DFT results

| Compound | Symmetry | experiment | Theory | Remark | Result |
|---|---|---|---|---|---|
| I4/mmm Ca₄As₂O(101) grown on R-3c Al₂O₃(01-12), coincidence cell 2 | - | - | r2SCAN+rVV10 | - | work of separation (WoS) 1.73 J/m2; shortest interatomic distance across the interface 1.79 Å; interfacial dipole shift -0.928 eV |
| CaHf0.75Sn0.25O3/BaTiO3 on SrTiO3(001) | - | - | a dielectric-dependent hybrid+SOC | - | valence band step from the second layer to the first layer -0.815 eV; calculated energy gap of the first layer 6.85 eV; calculated energy gap of the second layer 3.20 eV |
| P-3m1 Co₂AlSi₂(0001) grown on Fm-3m Au(111) | - | - | r2SCAN+rVV10 | - | work of separation (WoS) 2.33 J/m2; shortest interatomic distance across the interface 2.36 Å; ΔΦ (film relative to the substrate) -0.195 eV |
| Al0.5Ga0.5As/Al0.25Ga0.75As on GaAs(001) | - | - | HSE06+SOC | - | conduction band step from the first layer to the second layer -0.189 eV; valence band step from the second layer to the first layer -0.144 eV; calculated energy gap of the first layer 1.96 eV; calculated energy gap of the second layer 1.62 eV |
| 2D heterostructure Mo₀.₂₅W₀.₇₅Se₂/SnSb₂Te₄ | - | - | r2SCAN+rVV10 with HSE06 band edges | - | conduction band step from the bottom layer to the top layer 0.797 eV |
| I-42d CuInS₂(110) with a Pnma YF₃(010) overlayer | - | - | r2SCAN+rVV10 with HSE06 band edges | - | valence band step from the substrate to the film -5.35 eV; conduction band step from the substrate to the film 3.78 eV |
| P3₁21 GeO₂(10-10) grown on R-3m MgCN₂(11-20), coincidence cell 2 | - | - | r2SCAN+rVV10 | - | work of separation (WoS) 1.19 J/m2; shortest interatomic distance across the interface 1.85 Å; interfacial dipole shift 2.14 eV |
| P6₃/mmc Mg(10-11) grown on Cmcm CaPtO₃(011) | - | - | r2SCAN+rVV10 | - | shortest interatomic distance across the interface 2.00 Å; interfacial dipole shift -0.951 eV |
| Pa-3 CuS₂(100) grown on P4/nmm CaHCl(001) | - | - | r2SCAN+rVV10 | this method failed a lab check: work of separation | work of separation (WoS) 0.206 J/m2 |
| R-3m PtCoO2(0001) on I4/mmm Na4OI2(001), fit 2 | - | - | r2SCAN+rVV10 | - | shortest interatomic distance across the interface 2.60 Å; interfacial dipole shift 2.45 eV |
| P6₃/mmc Mo₂GaC(0001) grown on Fm-3m Cu(100), coincidence cell 3 | - | - | r2SCAN+rVV10 | - | work of separation (WoS) 4.48 J/m2; shortest interatomic distance across the interface 2.54 Å; ΔΦ (film relative to the substrate) 0.265 eV |
| Fd-3m PrPt2(111) on P-31m Ta2N(0001) | - | - | r2SCAN+rVV10 | - | work of separation (WoS) 3.94 J/m2; shortest interatomic distance across the interface 2.70 Å; ΔΦ (film relative to the substrate) -0.800 eV |
| TaRu | P4/mmm, #123 | volume = 15.37 Å³/atom (diffraction) | r2SCAN meta-GGA | - | mean atomic volume 15.7 Å³ per atom |
| Fm-3m Al(100)/C2/c Ta₂O₅(100) interface, coincidence cell 2 | - | - | r2SCAN+rVV10 with HSE06 band edges | this method failed a lab check: a barrier's change between two metals on one substrate | electron Schottky barrier 0.340 eV; hole Schottky barrier 4.35 eV |
| Fm-3m SrTe(100) on P63mc CdS(10-10) | - | - | r2SCAN+rVV10 with HSE06 band edges | - | valence band step from the substrate to the film 0.673 eV; conduction band step from the substrate to the film 0.679 eV |
| Al0.5625Ga0.4375As/GaAs0.875P0.125 on GaAs(001) | - | - | HSE06+SOC | - | conduction band step from the first layer to the second layer -0.261 eV; valence band step from the second layer to the first layer -0.295 eV; calculated energy gap of the first layer 1.96 eV; calculated energy gap of the second layer 1.40 eV |
| GdSi–CdTe(001) interface | - | - | r2SCAN with HSE06 band edges | this method failed a lab check: a barrier's change between two contacts on one III–V crystal; this method failed a lab check: a barrier's change between two nitrides or other such compounds on Si or Ge; 4f levels left out | electron Schottky barrier 0.368 eV; hole Schottky barrier 0.875 eV |
| Cmcm FeAl₆(001)/Pnnm Bi₂O₂S(110) interface | - | - | r2SCAN+rVV10 with HSE06 band edges | this method failed a lab check: a barrier's change between two metals on one substrate | electron Schottky barrier -0.549 eV; hole Schottky barrier 1.89 eV |
| Cmcm ZrSi₂(001)/Cmc2₁ Al₄CO₄(010) interface | - | - | r2SCAN+rVV10 with HSE06 band edges | this method failed a lab check: a barrier's change between two metals on one substrate | electron Schottky barrier 1.54 eV; hole Schottky barrier 3.67 eV |
| Pm-3m NbIr₃(110) grown on I4₁/amd ScVO₄(101) | - | - | r2SCAN+rVV10 | - | shortest interatomic distance across the interface 2.03 Å; interfacial dipole shift 0.372 eV |
| Cu host with H solute at T = 550 K | - | - | r2SCAN meta-GGA | - | free energy change per solute atom on segregation from the bulk to grain boundaries -0.215 eV; E_seg at the most stable site -0.298 eV; excess volume per solute atom 2.89 Å^3 |
| Pnma YCuS₂(100) with a P-3m1 La₂O₂S(01-11) overlayer | - | - | r2SCAN+rVV10 with HSE06 band edges | - | valence band step from the substrate to the film -1.25 eV; conduction band step from the substrate to the film 0.178 eV |
| Fm-3m PbTe(100) with a Fm-3m Xe(100) overlayer | - | - | r2SCAN+rVV10 with HSE06 band edges | - | valence band step from the substrate to the film -3.40 eV; conduction band step from the substrate to the film 3.18 eV |
| Cr–InP(110) interface | - | - | r2SCAN meta-GGA | - | specific interfacial energy 1.00 J/m2 |